First-principles data

[PBEsol] HfZrMo₂O₈ [C222] (remark: doubtful): maximum spin magnetic moment on a single atom = 0.945 μ_B
[r2SCAN] FeB₂ [Pnma], (010) biaxial strain, ε = -2%: total energy per atom referenced to zero strain = 13.47 meV per atom, average of the two in-plane principal stresses (tension taken as positive) = -15.57 GPa
[PBE+D3(BJ)] α-BeCl2 [Ibam]: electron effective mass = 0.66 m0
[PBE+D3(BJ)] TiSnS₃Se [P3m1]: formation energy per atom = -0.69 eV atom⁻¹
[PBEsol] zinc-blende ZnS [F-43m]: atomic volume = 19.2 Å³ per atom; vs measured: volume 19.09 Å³/atom (diffraction)
[LDA] NiAg₂ [Immm]: formation energy per atom = 0.20 eV atom⁻¹
[HSE06] BaPbS₂ [R3̄m]: computed direct band gap = 2.450 eV
[PBEsol] PtSSe, sheet (remark: doubtful): ionization energy = 6.33 eV
[PBE+D3(BJ)] SbVS₄ [P6̄m2], FM state: average DOS within approximately ±0.4 eV of the Fermi level = 0.503 states/eV per atom, spin polarisation near the Fermi level = -17.01 %, maximum spin magnetic moment on a single atom = 0.786 μ_B
[PBE+D3(BJ)] InGa3Se2S2 [P3m1], -1% uniaxial strain along [11-20]: hole eff. mass (directional harmonic avg.) = 0.314 m0, total energy per atom referenced to zero strain = 0.675 meV per atom, uniaxial normal stress (compression negative) = -0.835 GPa
[PET-OMat-S (machine-learned potential)] Ce₂TeS [P4/mmm]: shear modulus (VRH average) = 27.79 GPa, Hill-averaged Young's modulus = 69.38 GPa, elastic constant C11 = 84.85 GPa, elastic constant C12 = 58.05 GPa, elastic constant C13 = -3.54 GPa, elastic constant C33 = 142.1 GPa
[PBEsol] ZrTa3Si4 [Pmm2], at 1.5 GPa: first-shell Ta bond distance (max.) = 2.958 Å, volumetric strain = -0.905 %
[MACE-MPA-0 (machine-learned potential)] BaSrTi2O6 [Fm-3m], -0.75% biaxial strain in the (001) plane: atomic volume = 12.6 Å³ per atom
[PBE] In₄P₃As [Amm2]: density = 4.786 g/cm³, nearest-neighbor distance averaged over all atoms = 2.592 Å, cell length a = 4.255 Å, b lattice parameter = 8.508 Å, cell parameter along the c axis = 12.02 Å, ⟨d_NN⟩ (In site, 4-fold coordination) = 2.605 Å
[PBE] RuFeCS [Pmn2₁]: average DOS within approximately ±0.2 eV of the Fermi level = 0.667 states/eV per atom, spin polarisation near the Fermi level = -10.44 %, maximum spin magnetic moment on a single atom = 0.729 μ_B
[PBE] wurtzite ZnO [P6₃mc], uniaxial [0001] strain of -2%: total energy per atom referenced to zero strain = 2.182 meV per atom, uniaxial normal stress (compression negative) = -2.683 GPa